NiAlSb (#216) by r2SCAN -> mean atomic volume 17.2 Å^3/atom
Mg7In (#225) by rSCAN -> mean atomic volume 22.5 Å^3/atom
Sc3Al (#139) by AM05 -> mean atomic volume 21.1 Å^3/atom
InGa2Al2As5 (#119) by PBEsol -> mean atomic volume 23.8 Å^3/atom
GeSi3 (#12) by LDA -> mean atomic volume 20.1 Å^3/atom
Al2Ga2S5Se (#5) by r2SCAN -> mean atomic volume 18.3 Å^3/atom
GeTiO4 (#9), +2% (100) biaxial strain by SevenNet-0 (machine-learned potential) -> mean atomic volume 22.2 Å^3/atom
VRuCo2 (#123) by r2SCAN -> mean atomic volume 11.5 Å^3/atom
Cu3O (#162), at 6 GPa by AM05 -> mean atomic volume 10.2 Å^3/atom
CaLaYAg (#99) by PBEsol -> mean atomic volume 29.4 Å^3/atom
SbInO3 (#161) by PBEsol -> mean atomic volume 15.0 Å^3/atom
LuZnAsO (#129) by r2SCAN -> mean atomic volume 16.6 Å^3/atom
CaCu2O3 (Cmmm) by HSE12 -> mean atomic volume 11.9 Å^3/atom
In5Ga3Sb8 (#119) by PBEsol -> mean atomic volume 32.3 Å^3/atom
WMoTeSe3 (#6) by rev-vdW-DF2 -> mean atomic volume 22.4 Å^3/atom
W2AlGaS8 (Cm) by PBEsol -> mean atomic volume 18.0 Å^3/atom
Sn2GeSi2 (#166), +1.6% (0001) biaxial strain by PET-MAD-S 1.6 (machine-learned potential) -> mean atomic volume 26.8 Å^3/atom
AuCuZnAl (#99) by SCAN -> mean atomic volume 13.9 Å^3/atom
BaMgO2 (#129) by r²SCAN+rVV10 -> mean atomic volume 14.9 Å^3/atom
Fe8Co3Ni (#12) by r2SCAN -> mean atomic volume 11.5 Å^3/atom
InAs (#205) by r2SCAN -> mean atomic volume 26.1 Å^3/atom [expt.: InAs (F-43m): volume 27.79 Å³/atom (diffraction)]
LiSrP (#129) by r2SCAN -> mean atomic volume 21.8 Å^3/atom
Cd5SSe3Te (#160) by PET-MAD-S 1.6 (machine-learned potential) -> mean atomic volume 29.3 Å^3/atom
ScBiV2O8 (#119) by r2SCAN -> mean atomic volume 13.1 Å^3/atom